{"formula": "AuCuSn2", "sg": "P3m1", "xc": "PET-OMat-S (machine-learned potential)", "volume [Å³/atom]": 21.6}
{"formula": "T1-phase NaNbO3", "sg": "Cmcm", "case": "-3% biaxial strain in the (001) plane", "xc": "PBEsol", "volume [Å³/atom]": 11.2, "expt.": "unstrained NaNbO3 (Pbcm): volume = 11.88 Å³/atom (diffraction)"}
{"formula": "GaAlO3", "sg": "R32", "case": "ε_biax = -1.2% in the (11-20) plane", "xc": "MACE-MPA-0 (machine-learned potential)", "volume [Å³/atom]": 9.2}
{"formula": "ordered SbAl0.5Ga0.5O3", "sg": "R-3", "case": "pressurized to 15 GPa", "xc": "PBE", "volume [Å³/atom]": 10.7}
{"formula": "ordered Pt2Ge1.5Si1.5", "sg": "P-6m2", "case": "uniaxial strain ε = +3% along [11-20]", "xc": "PET-OMAD-S (machine-learned potential)", "volume [Å³/atom]": 16.8}
{"formula": "ZnSiN2 (zinc silicon nitride)", "sg": "P3m1", "xc": "LDA", "volume [Å³/atom]": 10.2}
{"formula": "Bi2OSe2", "sg": "P4/nmm", "xc": "r2SCAN+D3(BJ)", "volume [Å³/atom]": 23.9}
{"formula": "Sr2TiSnO6", "sg": "P4/mmm", "case": "at 4 GPa", "xc": "PBEsol", "volume [Å³/atom]": 12.4}
{"formula": "ordered Si0.3Ge0.7", "sg": "Cm", "xc": "optB88-vdW", "volume [Å³/atom]": 22.9}
{"formula": "ordered Zn0.25Cd0.75S", "sg": "P-43m", "xc": "PBE+D3", "volume [Å³/atom]": 23.7}
{"formula": "TaWMo2Se8", "sg": "Cm", "case": "uniaxial strain ε = +1.5% along [001]", "xc": "GFN1-xTB (tight binding)", "volume [Å³/atom]": 19.3}
{"formula": "α-tin", "sg": "Fd-3m", "case": "ε_biax = +1.5% in the (001) plane", "xc": "PET-OMat-S (machine-learned potential)", "volume [Å³/atom]": 37.3, "expt.": "unstrained Sn (Fd-3m): volume = 34.19 Å³/atom (diffraction)"}